With a photodiode's simulation (drift-diffusion, with HSE06's gap and carriers and r2SCAN's spectrum), we obtain for orthorhombic FeGeSi (Cmce) (wavelength: 940, thickness: 600, diameter: 5, bias: 1.2, gap: HSE06, bands: hse06) a photodiode 3 dB bandwidth of 3.15 GHz, a photodiode quantum efficiency (QE) at 940 nm of 0.00 %, a bandwidth-efficiency product of 0.00 GHz and a photocurrent density at saturation of 2919.1 A/cm².
With r2SCAN+rVV10, we obtain for orthorhombic ordered Rb0.75K0.25Te (Pbam) an incompressibility of 17 GPa.
Calculations on ScNiAs (F-43m) (temperature: 300, bands: hse06, carriers: holes, doping: 19) with AMSET without the carriers' screening of phonons (r2SCAN's bands fitted to HSE06's, with spin-orbit coupling) yield a μp at 300 K from AMSET of 545 cm²/(V s), an AMSET-calculated p-type mobility at 300 K along the axis with the second-highest mobility of 545 cm²/(V s), a Fröhlich scattering fraction for holes in the impurity-free crystal at 300 K of 90 %, a 1/τ_POP (holes, pure crystal, 300 K) of 8.7 per ps, a hole mobility at p = 10¹⁹ cm⁻³ and 300 K (AMSET) of 247 cm²/(V s) and a p-type conductivity at p = 10¹⁹ cm⁻³ and 300 K (AMSET) of 395 S/cm.
Calculations on orthorhombic manganese scandium gallium sulfide MnScGaS4 (Pnma) with HSE06 yield a theoretical Eg^dir of 2.54 eV.
Calculations on rhombohedral LuB3O6 (R3c) with r2SCAN (remark: without LO-TO splitting) yield a highest phonon wavenumber at q = 0 (without LO–TO splitting) of 1454 cm-1.
With r2SCAN, we obtain for orthorhombic Y-Al compound YAl (Cmcm) an E_f of -0.47 eV/atom.
With DD-RSH-CAM, we obtain for monoclinic neodymium magnesium tin oxide Nd2MgSnO6 (P21/c) (remark: 4f levels left out) a theoretical Eg of 7.13 eV.
With r2SCAN, we obtain for rhombohedral cesium yttrium bismuth telluride CsY4BiTe4 (R-3m) a 300 K resistivity of 8-nm-wide square nanowires calculated with the r²SCAN functional of 60.6 μΩ·cm.
Calculations on rhombohedral hafnium titanium tin oxide HfTiSn2O6 (R3) (gap: G0W0) with derived from HSE06, and from the Bethe-Salpeter equation (on r2SCAN's bands, from G0W0's gap), with any spin-orbit correction yield a first bright exciton energy with spin-orbit correction of 3.21 eV.
Calculations on orthorhombic manganese indium oxide Mn2InO5 (Pbam) with r2SCAN+U yield a MFP above which phonons contribute half of κL at 300 K from the Boltzmann transport equation with r²SCAN+U of 21.6 nm and a r2SCAN+U BTE 4ph share of heat-carrying phonon scattering at T = 300 K of 7.4 %.
With r2SCAN+D3, we obtain for monoclinic Te2Se (C2) a density of 5.87 g/cm^3 and an energy relative to competing phases of -8 meV per atom.
Calculations on cubic cesium mercury bromide CsHgBr3 (Pm-3m) with r2SCAN+rVV10 yield an atomic volume of 34.2 Å3/atom. Experiment gives CsHgBr3 (Pm-3m) a volume of 38.42 Å³/atom (diffraction).
With HSE06, we obtain for beta-CaB4O7 (temperature: 300) a lattice thermal cond. κ_latt ∥ c (T = 300 K, HSE06, Boltzmann eq.) of 9.90 W m-1 K-1.
Calculations on orthorhombic hafnium tin selenide HfSn2Se4 (Pbam) with r2SCAN+rVV10 yield an incompressibility of 21 GPa.
With r2SCAN, we obtain for monoclinic copper zinc phosphide Cu2ZnP8 (P21/c) a net magnetization of 0.00 Bohr magnetons per atom.
With r2SCAN+rVV10, we obtain for BaSr2CaSnSeS4 (P1) an E_f of -2.03 eV/atom.
Calculations on monoclinic strontium actinium molybdenum oxide SrAc2MoO6 (P21/c) with r2SCAN yield a shear modulus of elasticity of 48 GPa and a Young's modulus of 128 GPa.
Calculations on tetragonal Cd5OS4 (I-4m2) with r2SCAN yield an incompressibility of 67 GPa.
Calculations on orthorhombic molybdenum iodide MoI3 (Pmmn) with r2SCAN+rVV10 with independent particles and HSE06's gap, at 589 nm yield a birefringence at 589 nm (if below the direct band gap) of 0.440 and a sub-direct-gap refractive index n(589 nm) of 2.69.
Calculations on cubic Bi4Si3O12 (I-43d) with r2SCAN with the gap of HSE06, with independent particles yield a largest principal static electronic refractive index n(0) of 1.96 and a single-oscillator energy E0 of 9.1 eV.
With r2SCAN, we obtain for AgCuGa2O4 (P-6m2) a maximum directional lattice thermal conductivity at 300 K from the Boltzmann transport equation with r2SCAN of 27.91 W m-1 K-1 and a fraction of bulk lattice thermal conductivity retained at a grain size of 50 nm at 300 K (r2SCAN) of 46 %.
With r2SCAN, we obtain for the (111) surface of Zr3TiPt2N (Fd-3m) a surface formation energy of 2.23 J m-2.
With r2SCAN, we obtain for orthorhombic Cs2CuSbSe4 (Fddd) a density of 4.44 g/cm^3, an energy relative to competing phases of 74 meV per atom and an atomization energy per atom of 2.97 eV/atom.
Calculations on orthorhombic lutetium aluminum molybdenum oxide LuAlMoO6 (Pna21) with r2SCAN+U yield a density of 6.79 g/cm^3 and an energy relative to competing phases of 16 meV per atom.
Calculations on orthorhombic beryllium aluminum chromium selenide BeAlCrSe4 (Imma) with HSE06 yield a theoretical Eg^dir of 1.79 eV.
Calculations on SrCa(O2)2 (C2/m) with HSE06 yield a theoretical Eg of 4.20 eV.
Calculations on monoclinic NiSiO3 (C2/c) with HSE06 yield a Λ at κ_cum/κL = 0.5 (HSE06 phonon BTE, 300 K) of 11.9 nm and a four-phonon scattering rate normalized to the total rate for heat-carrying phonons at 300 K (BTE at the HSE06 level) of 14.0 %.
Calculations on tetragonal Nb-Bi compound Nb6Bi (P4/nmm) with r2SCAN yield a density of 9.07 g/cm^3, an energy relative to competing phases of 26 meV per atom, an atomization energy per atom of 5.84 eV/atom and a DOS(EF) of 1.12 per eV per atom.
With r2SCAN, we obtain for the (01-11) trigonal scandium molybdenum carbide Sc2MoC3 surface (P-3m1) a surface formation energy of 0.67 J m-2.
With r2SCAN, we obtain for cubic tantalum rhodium carbide Ta4Rh2C (Fd-3m) an incompressibility of 269 GPa.
Calculations on YTa2O5N (Pna21) with r2SCAN yield a net magnetization of 0.00 Bohr magnetons per atom.
Calculations on rhombohedral copper beryllium aluminum oxide CuBe3AlO5 (R3m) (temperature: 300) with r2SCAN yield a phonon thermal conductivity along the c axis at 300 K from r2SCAN Boltzmann transport calculations of 31.49 W m-1 K-1.